Simulation summary

We ran HSEsol on Cr2NiO3 (space group P-3m1) and found that its maximum local spin moment is 2.955 μ_B.

We ran r²SCAN on K14Mn2O9 (space group P-3, #147) and found that its maximum local spin moment is 4.400 μ_B.

We ran RPBE on GeMnTe4Tl2 (space group I-42m, #121) and found that its maximum local spin moment is 4.428 μ_B.

When AlNiS7Y3 (space group P63, #173) (moments aligned ferromagnetically) is calculated with PBEsol, the maximum local spin moment is 1.202 μ_B.

When CrCs4O5Sb (space group Cm, #8) is calculated with PBE+U, the maximum local spin moment is 2.880 μ_B.

When Lu2MnO4 (space group P4/ncc, #130) is calculated with r²SCAN, the maximum local spin moment is 4.320 μ_B.

We ran HSE06 on a nanosheet of Te2V and found that its maximum local spin moment is 1.792 μ_B.

When Co11GeSi4 (space group Pm-3m) is calculated with PBE, the maximum local spin moment is 1.380 μ_B.

We ran r²SCAN on SnCoVO4 (space group Imma) and found that its maximum local spin moment is 2.520 μ_B.

When a nanosheet of Br2CoS2V (+2.25% equibiaxial in-plane strain) is calculated with RPBE, the maximum local spin moment is 1.642 μ_B.

When MnSe2O6 (space group P21/c) (+3% uniaxial strain along [001], other dimensions held) is calculated with r2SCANh, the maximum local spin moment is 2.916 μ_B.

When FeHg4InO7 (space group P63/mmc, #194) is calculated with r²SCAN, the maximum local spin moment is 3.990 μ_B.

When a sheet of NiClI is calculated with PBEsol, the maximum local spin moment is 1.263 μ_B.

When CdMnTe2 (space group P3m1, #156) (under an applied pressure of 1.5 GPa) is calculated with PBE, the maximum local spin moment is 4.146 μ_B.

Measurements on unstrained InNi2O6Sb (trigonal corundum-related Ni3TeO6 type, R3) find an ordered moment of 1.89 μB (for Ni, 1.7 K, neutron powder diffraction). When InNi2O6Sb (space group R3, #146) (ε_biax = +2% in the (0001) plane) is calculated with PBEsol, the maximum local spin moment is 1.392 μ_B, the elastic strain energy is 7.364 meV per atom and the ⟨σ∥⟩ (tension positive) is 5.564 GPa.

When a sheet of CoCl2 (+3.6% biaxial strain in its plane) is calculated with r²SCAN, the maximum local spin moment is 2.626 μ_B, the elastic strain energy is 16.62 meV per atom and the average in-plane stress (tensile positive) is 1.900 N/m.

We ran HSE06 on Fe4NiO8Zn (space group R3m, #160) and found that its maximum local spin moment is 4.232 μ_B.

We ran PBE0 on Cl4MnNa2 (space group Pbam, #55) (moments aligned ferromagnetically) and found that its maximum local spin moment is 4.589 μ_B.

When Ba2FeO6Ta (space group P4/mmm, #123) (moments aligned ferromagnetically) is calculated with HSEsol, the maximum local spin moment is 4.228 μ_B.

When O13Sr2V6 (space group Cm, #8) is calculated with PBE+U, the maximum local spin moment is 1.810 μ_B.

When PbFe0.5Nb0.5O3 (alloy, rhombohedral perovskite, R3) is measured, the ordered moment is 0.8 μB (polycrystal, for Fe, 77 K, neutron diffraction). When FeNbO6Pb2 (space group Pmm2, #25) (moments aligned ferromagnetically) is calculated with LDA+U, the maximum local spin moment is 4.171 μ_B.

We ran r²SCAN on GeNiO4Sr (space group Pnma, #62) and found that its maximum local spin moment is 1.690 μ_B.

When Li2MnN2 (space group P-3m1, #164) is calculated with AM05, the maximum local spin moment is 2.779 μ_B.

When B2O7SrTi2 (space group R32, #155) (-1.5% uniaxial strain parallel to [11-20]) is calculated with LDA+U, the maximum local spin moment is 0.951 μ_B.

We ran r²SCAN on MgMnTe2 (space group P-4m2, #115) (+1.2% uniaxial strain parallel to [001]) and found that its maximum local spin moment is 4.365 μ_B.

We ran PBE+U on Fe4LiNa3O8 (space group C2/m, #12) and found that its maximum local spin moment is 4.280 μ_B.

When LiCo11O17 (space group R3m) is calculated with r²SCAN, the maximum local spin moment is 2.940 μ_B.

We ran PBEsol on HfO8Ti2V (space group P2, #3) (keeping the HfZrTi2O8 lattice) and found that its maximum local spin moment is 0.906 μ_B.

When Co2Fe3Ni (space group P4/mmm, #123) is calculated with r²SCAN, the maximum local spin moment is 2.980 μ_B.

Measurements on Ni2O4Si (Pnma) find an ordered moment of 2.08 μB (for Ni, the larger of two sites' moments, at 2 K, by neutron diffraction, on a powder). When γ-Ni2O4Si (moments aligned ferromagnetically) is calculated with r²SCAN, the maximum local spin moment is 1.645 μ_B.

When CCo4Mn2Mo6 (space group Fd-3m, #227) is calculated with PBE, the maximum local spin moment is 0.930 μ_B.

In experiments on MnPS3 (C2/m), the ordered moment is 4.43 μB (for Mn, by neutron diffraction). When MnPS3 (space group C2/m) is calculated with LDA+U, the maximum local spin moment is 4.341 μ_B.